First-principles data

La2NiO2 (I4/mmm), on the lattice of La2NiN2 by HSE06 (remark: without LO-TO splitting) → highest phonon wavenumber at q = 0 (without LO–TO splitting) 541 1/cm
BaPbGa2Al2Se8 (P422, tetragonal) by HSE06 → atomic volume 28 Å^3/atom
SrGa2O4 (Fd-3m, cubic) by r²SCAN → unit-cell parameter a 8.891 Å, crystal density 5.501 g/cc, average nearest-neighbor distance 2.076 Å, avg. distance from Sr to its 4 NNs 2.267 Å
WO3 (P-421m), +1.5% biaxial strain in the (001) plane by WC → atomic volume 14 Å^3/atom [experiment: unstrained WO3 (P21/c): volume = 13.24 Å³/atom (diffraction)]